Simulation summary

We ran MS0 on LaYIr2As2 (space group Imm2) (1 + 1 superlattice) and found that its volume is 20.9 Å³/atom. When Sn2HgCdSe2 (space group Pccm) (1 + 1 superlattice) is calculated with PET-OMat-S (machine-learned potential), the volume is 28.4 Å³/atom. We ran rigid-ion Morse (force field) on ZnMgO2 (space group P4/nmm) (2 + 2 superlattice) and found that its volume is 9.3 Å³/atom. When Ni3Co3Ru2Ta2Ti2 (space group R3m) (2 + 2 superlattice) is calculated with GGA-PBEsol, the volume is 12.8 Å³/atom. We ran HISS on SnGaAu2Ba2 (space group Pmc21) (1 + 1 superlattice) and found that its volume is 28.2 Å³/atom. When AgPSe (space group Pnma) is calculated with PET-MAD-S 1.6 (machine-learned potential), the volume is 22.9 Å³/atom. We ran GGA-PBEsol on Ga2Co2Mn2TiZr (space group P-4m2) (1 + 1 superlattice) and found that its volume is 12.9 Å³/atom. When Ti2LiNaS4 (space group P21/m) (2 + 2 superlattice) is calculated with HSE, the volume is 16.8 Å³/atom. We ran HSE on LiNbO3-type ZnTiO3 (space group R3c) and found that its volume is 10.3 Å³/atom. When AgIn3As2Se2 (space group P-4m2) is calculated with GGA-PBEsol, the volume is 27.8 Å³/atom. We ran GGA-PBEsol on Ir2V (space group C2/m) and found that its volume is 13.6 Å³/atom. When Sr2Mg2BiSb (space group I4mm) (1 + 1 superlattice) is calculated with SOGGA, the volume is 29.4 Å³/atom. We ran GGA-PBEsol on Nb3Sb (space group Pm-3n) and found that its volume is 17.9 Å³/atom. Measurements on it find a volume of 18.24 Å³/atom (diffraction). We ran GGA-PBEsol on SrNa2SeS (space group P-3m1) (2 + 2 superlattice) and found that its volume is 25.6 Å³/atom. We ran LDA on NiAs-type BaO (space group P63/mmc) and found that its volume is 19.3 Å³/atom. We ran PET-OMAD-S (machine-learned potential) on wurtzite CdSe (space group P63mc) and found that its volume is 28.2 Å³/atom. In experiments on it, the volume is 28.05 Å³/atom (diffraction). When GaAlZnV (space group I-4m2) (3 + 3 superlattice) is calculated with PET-OMAD-S (machine-learned potential), the volume is 14.0 Å³/atom. We ran r2SCAN+rVV10 on Ni5Ti (space group Cmmm) and found that its volume is 11.0 Å³/atom. We ran GGA-PBEsol on B2 PdSc and found that its volume is 17.4 Å³/atom. Experiment gives PdSc (Pm-3m) a volume of 17.69 Å³/atom (diffraction). When Nb2SeS (space group Pmm2) (1 + 1 superlattice) is calculated with SOGGA, the volume is 16.1 Å³/atom. When SnIn2LiSr (space group I4mm) is calculated with GGA-PBEsol, the volume is 25.8 Å³/atom. When Ag2TiHf (space group P21/m) (4 + 4 superlattice) is calculated with MACE-MPA-0 (machine-learned potential), the volume is 18.4 Å³/atom. When Pt3PdCoNiGe6 (space group Pm) is calculated with MACE-MPA-0 (machine-learned potential), the volume is 15.2 Å³/atom. We ran r2SCAN+rVV10 on CuNiLa2As2 (space group P-6m2) and found that its volume is 20.8 Å³/atom.